Task: estimate the r2SCAN+SOC result for trigonal BaLuP2O8 [P-3m1, trigonal].
Answer: volume 15.6 Å³/atom

Q: What does HSE06 hybrid DFT give for rhombohedral Rb3NbSe3Te [R3m, rhombohedral]?
A: The volume is 38.5 Å³/atom.

Q: What does r2SCAN meta-GGA give for monoclinic Hf5Ir [C2/m, monoclinic]?
A: The volume is 20.5 Å³/atom.

Task: estimate the HSE06+D3 result for monoclinic C4H4N8O2 [P21/c, monoclinic] (+2.4% uniaxial strain along [001]).
Answer: volume 10.2 Å³/atom
Measurements on unstrained C4H4N8O2 (P21/c) find a volume of 10.03 Å³/atom (153 K, diffraction).

Task: estimate the HSE06 hybrid DFT result for rhombohedral Rh4Sb4SeS3 [R3, rhombohedral] (-1.5% biaxial strain in the (0001) plane).
Answer: volume 18.2 Å³/atom

Q: What does r2SCAN meta-GGA give for Y6ScGaN8 [P2/m]?
A: The volume is 13.6 Å³/atom.

Task: estimate the r2SCAN meta-GGA result for cubic double perovskite Sr2AlNbO6 (+1.5% biaxial strain in the (111) plane).
Answer: volume 12.1 Å³/atom

Task: estimate the r2SCAN meta-GGA result for tetragonal TaPt2Al2Ge [I4/mmm, tetragonal].
Answer: volume 15.3 Å³/atom

Task: estimate the DFT (PBEsol) result for tetragonal Ru4Pd4Ni [I4/mmm, tetragonal] (+2% uniaxial strain along [001]).
Answer: volume 13.7 Å³/atom

Task: estimate the TM result for hexagonal AgCu5 [P-62m, hexagonal].
Answer: volume 12.3 Å³/atom

Q: What does DFT (PBEsol) give for monoclinic PbAg2IrF8 [P2/m, monoclinic]?
A: The volume is 14.5 Å³/atom.

Task: estimate the MACE-MPA-0 (machine-learned potential) result for cubic MgZrIrCo [P-43m, cubic].
Answer: volume 16.2 Å³/atom

Task: estimate the PBE+U result for monoclinic RbNaNiO2 [C2/m, monoclinic].
Answer: volume 17.2 Å³/atom

Q: What does r2SCAN+rVV10 give for orthorhombic ordered CoCl0.5I2.5 [Amm2, orthorhombic]?
A: The volume is 31.0 Å³/atom.

Q: What does DFT (PBEsol) give for orthorhombic ordered HgSe0.4Te0.6 [Immm, orthorhombic]?
A: The volume is 25.5 Å³/atom.

Q: What does DFT (PBEsol) give for orthorhombic Au9Li2Cu [Cmmm, orthorhombic]?
A: The volume is 15.7 Å³/atom.